Simulation summary

Neutral P_Ga in tetragonal Al1 Ga1 P1 Sb1 (space group P-4m2) (cell size N_atoms = 32) was studied in PBEsol+D3(BJ), where its net magnetic moment of the simulation cell (spin only) equals 0.026 μB and its maximum atom-resolved spin moment equals 0.003 μB.
Within PBEsol, a neutral P vacancy in RbMnP (space group P4/nmm) (24-atom cell) is found to have an average outward displacement of the defect's nearest neighbors of -0.022 Å and a maximum host-atom displacement Δr_max of 0.070 Å.
Within HSE06, the (11-20) surface of SrSnO3 (space group R-3c) (8.6 Å film) is found to have a VBM depth below vacuum of 7.11 eV. Experimentally, SrSnO3 (Pnma) has an ionisation energy of 7.923 eV (film, 11 nm, in situ UPS).
monoclinic Al4 Ga1 In1 N2 P4 (space group Cm) was studied in r2SCAN, where its hole conductivity effective mass (directional harmonic mean) equals 0.535 mₑ, its shear modulus (VRH average) equals 59.29 GPa, its polycrystalline Young's modulus (Hill) equals 150.1 GPa, its InAl2NP2–GaAl2NP2 mixing energy (Imm2 endmembers as reference) equals 0.783 meV atom⁻¹, its Voigt-Reuss-Hill Poisson ratio ν_VRH equals 0.265 and its Vickers hardness predicted by an empirical model equals 8.954 GPa.
the monoclinic Ag1 F5 Fr1 (100) surface (space group C2/m) (d_slab = 4.4 Å) was studied in r2SCAN, where its electronic density of states near the Fermi level (within about 0.2 eV) equals 0.070 states/eV per atom.
trigonal C6 Nb2 Ta3 V1 (space group P3m1) was studied in SG4, where its electronic density of states near the Fermi level (within about 0.4 eV) equals 0.371 states/eV per atom.
A film with its surfaces parallel to the (100) planes of Al2 Hf3 (film thickness ~11 Å) was studied in r2SCAN, where its work function Φ equals 3.80 eV.
Within r2SCAN, neutral V_O (2-fold site) in rhombohedral As2 Ba1 Ca2 O8 (space group R-3) (cell size N_atoms = 26) is found to have a calculated widest band gap in the vicinity of the Fermi level of 3.403 eV and a calculated E_LUMO − E_HOMO of 3.403 eV.
the orthorhombic Cu2 La2 O5 (010) surface (space group Pbam) (d_slab = 5.2 Å) was studied in MACE-MPA-0 (machine-learned potential), where its surface energy γ equals 0.51 J/m^2.
monoclinic Mo4 V1 (space group C2/m) was studied in HSE06 (remark: doubtful: it includes the strain energy of another functional's geometry), where its ΔEf equals -0.08 eV/atom.
Cr substituting for In in PtIn2 (space group Fm-3m) (1 in 16) was studied in TM (remark: doubtful: a missing or small moment may come from starting with too little spin, or none), where its electronic density of states near the Fermi level (within about 0.4 eV) equals 0.564 states/eV per atom.
A film with its surfaces parallel to the (001) planes of manganese(IV) oxide (~10 Å thick, outermost O replaced by Se) was studied in HSEsol, where its calculated Eg equals 0.00 eV.
Neutral H_i in tetragonal Ag1 Au1 Pd1 Sc1 (space group I-4m2) (32-atom cell, chemical potentials of the pure elements) was studied in PBEsol, where its E_f equals 0.00 eV.
Within r²SCANh, neutral V_K (6-fold site) in trigonal F2 K3 Na1 O6 P2 (space group P-3m1) (cell size N_atoms = 28) is found to have a calculated E_LUMO − E_HOMO of 0.000 eV and a maximum atom-resolved spin moment of 0.128 μB.
Within PBEsol, Se_Bi in tetragonal Ba4 Bi1 O1 P1 (space group I4mm) (1/5 substitution) is found to have a calculated widest band gap in the vicinity of the Fermi level of 0.575 eV and a calculated E_LUMO − E_HOMO of 0.000 eV.
In substituting for Mn in TlCuMnSe2 (space group I-4m2) (1 in 5) was studied in LDA (remark: not the ground state), where its net magnetic moment of the simulation cell (spin only) equals 19.01 μB and its maximum atom-resolved spin moment equals 4.104 μB.
Na3Ca2BiO6 (space group Fddd) was studied in r2SCAN, where its calculated widest band gap in the vicinity of the Fermi level equals 3.422 eV and its calculated E_LUMO − E_HOMO equals 2.235 eV.
Ta substituting for Ti in TiMnCu4Ga2 (space group P4/mmm) (1 in 4) was studied in BEEF-vdW (remark: doubtful: it includes the strain energy of another functional's geometry), where its substitutional energy equals 1.09 eV.
Within r2SCAN, hexagonal Ge1 Hf1 Ti1 (space group P-62m) is found to have a volume of 17.7 A^3/atom.
Within PBEsol, Ag_Pt (next to 2 In and 10 Pt) in hexagonal In1 Pt5 (space group P-62m) (1/30 substitution) is found to have a substitutional energy of 0.20 eV.
Within MS0, the rhombohedral As1 B5 P2 Sb2 (11-20) surface (space group R3m) (d_slab = 5.2 Å) (remark: doubtful: it includes the strain energy of another functional's geometry) is found to have a surface energy γ of 1.36 J/m^2.
A neutral Ti vacancy (next to 3 N) in Ti8N4O (space group P-4m2) (26-atom cell, from the pure elements) was studied in PBEsol, where its E_f equals 3.31 eV.
Within r2SCAN, Cu substituting for Zn in BaIrZnIn (space group R3m) (1 in 8) is found to have an electronic density of states near the Fermi level (within about 0.4 eV) of 0.556 states/eV per atom.
Within r2SCAN, neutral V_S in orthorhombic gallium monosulfide (space group Pnnm) (cell size N_atoms = 64) is found to have an average outward displacement of the defect's nearest neighbors of -0.382 Å and a maximum host-atom displacement Δr_max of 0.454 Å.
Within SevenNet-0 (machine-learned potential), tetragonal Al1 N1 Ni1 Sc1 (space group P4/nmm) (remark: doubtful: it relaxed to a cell whose proportions differ from the given one's by over 8%) is found to have a ΔEf of -0.92 eV/atom.
Within r²SCAN-L, Re_Mo in hexagonal Mo1 Si1 Ta1 (space group P-62m) (1/9 substitution) is found to have an electronic density of states near the Fermi level (within about 0.4 eV) of 0.325 states/eV per atom.
Within HSE06, Sn_As (5-fold site) in orthorhombic As3 La2 Pd4 Te1 (space group C222) (1/9 substitution) is found to have an electronic density of states near the Fermi level (within about 0.4 eV) of 0.352 states/eV per atom.
tetragonal Mo1 Ta2 (space group I4/mmm) was studied in PBEsol, where its electronic density of states near the Fermi level (within about 0.4 eV) equals 0.920 states/eV per atom.
the orthorhombic As1 S1 Zr1 (100) surface (space group Immm) (d_slab = 7.2 Å) was studied in MS0, where its electronic density of states near the Fermi level (within about 0.2 eV) equals 0.235 states/eV per atom.
Within PET-OMat-S+D3(BJ) (machine-learned potential), Bi_Sb (6-fold site) in rhombohedral La1 O12 Sb5 (space group R-3m) (1/10 substitution) is found to have a substitutional energy of 2.57 eV.
Ti4Cr2C3N3 (space group P3m1) was studied in PBEsol, where its electronic density of states near the Fermi level (within about 0.4 eV) equals 0.416 states/eV per atom, its spin polarization near the Fermi level equals 24.96 % and its maximum atom-resolved spin moment equals 2.034 μB.
Within LDA, the (11-20) surface of SnSi3CGe3 (space group R3m) (5.7 Å film) is found to have a surface energy γ of 1.34 J/m^2.